Q: What does r2SCAN give for HNi3Si (P4/mbm)?
A: The formation energy is -0.31 eV atom⁻¹.

Task: estimate the r2SCAN+rVV10 result for As5Sn4Sr3 (P-3m1).
Answer: formation energy -0.73 eV atom⁻¹

Q: What does r2SCAN give for Al2CeN3 (Cmc21)?
A: The formation energy is -1.55 eV atom⁻¹.

Task: estimate the r2SCAN result for B2Cd3O6 (P-1).
Answer: formation energy -1.92 eV atom⁻¹

Task: estimate the r2SCAN result for P2Pb2S6 (P21/c).
Answer: formation energy -0.55 eV atom⁻¹

Task: estimate the r2SCAN+rVV10 result for B2Co2La4NaZn2 (I4/mmm).
Answer: formation energy -0.27 eV atom⁻¹

Q: What does HSE06+D3 give for AlCl2H2In3N4 (P21/m)?
A: The formation energy is -0.60 eV atom⁻¹.

Task: estimate the r2SCAN+rVV10 result for Ta10Te5Se13 (Cm).
Answer: formation energy -0.72 eV atom⁻¹

Task: estimate the r2SCAN result for ZrTa3N6 (P1).
Answer: formation energy -1.32 eV atom⁻¹

Task: estimate the r2SCAN+rVV10 result for Li3Sb(OH)6Cl2 (R-3m).
Answer: formation energy -1.52 eV atom⁻¹

Task: estimate the r2SCAN result for C2O2Zr3 (R-3m).
Answer: formation energy -2.05 eV atom⁻¹

Measurements on FeLiO2 (alloy, Fm-3m) find a formation enthalpy of -750.7 kJ/mol (solution calorimetry).
Task: estimate the HSE06 result for t-FeLiO2 (Pna21).
Answer: formation energy -1.95 eV atom⁻¹

Task: estimate the r2SCAN result for CsO3Ta (Pbcm).
Answer: formation energy -2.69 eV atom⁻¹

Task: estimate the r2SCAN result for Bi7O18Ta3 (P1).
Answer: formation energy -2.02 eV atom⁻¹

Q: What does r2SCAN+U give for Li3FeAl2O6 (P43212)?
A: The formation energy is -2.64 eV atom⁻¹.

Task: estimate the r2SCAN result for HfTaO3N (P21/c).
Answer: formation energy -2.99 eV atom⁻¹